Computed values

gamma′-AlPt₃, on the lattice of FePt3
functional: r²SCAN
remark: without LO-TO splitting
ω_max(Γ): 213 cm^-1

cubic diamond (carbon)
functional: HSE03
calculated minimum direct band gap: 6.740 eV
measured: smallest direct gap = 7.4 eV (diamond, single crystal, 300 K, type IIa, optical)

yttrium niobate in #119
functional: GGA-PBE
remark: doubtful
conduction-band effective mass: 0.48 m_e

ScGe in Fm-3m
functional: GGA-PBE
remark: without LO-TO splitting
ω_max(Γ): 241 cm^-1

ordered ScGa₀.₅Al₀.₅ in #65
functional: MACE-MPA-0 (machine-learned potential)
atomic volume: 19 Å^3/atom

LiBaGaP2 in I-4m2, -1% uniaxial strain along [001]
functional: GGA-PBEsol
unit-cell edge length a: 3.982 angstrom
c-axis length: 12.94 angstrom
D_calc: 4.467 g/cm³
average distance from each atom to its closest neighbor: 2.631 angstrom
minimum first-shell distance around Ba: 3.342 angstrom
longest Ba bond length in the first coordination shell: 3.342 angstrom

rocksalt rubidium fluoride in #225
functional: GGA-PBE
bulk modulus: 25 GPa
measured: bulk modulus = 30.1 GPa (4.2 K)

Li2NbSe2 in P-4m2
functional: rSCAN
calculated band gap: 0.0 eV